Simulation summary

compound	symmetry	case	method	result	measured
ordered W0.5Mo0.5SSe	No. 156	-	GLLB-SC	calculated smallest direct gap 1.737 eV	W0.5Mo0.5SSe (alloy, P63/mmc): optical gap = 1.74 eV (nanostructure, UV-Vis absorbance)
lead cadmium telluride PbCdTe2	No. 156	-	HSE06	calculated smallest direct gap 1.940 eV	-
cesium palladium iodide Cs2PdI6	No. 139	-	PBEsol	calculated smallest direct gap 0.518 eV	-
cesium iodide CsI	No. 225	+3% equibiaxial strain in (111)	HSE06@PBE	calculated band gap 4.83 eV	unstrained CsI (CsCl type, Pm-3m): band gap = 6.1 eV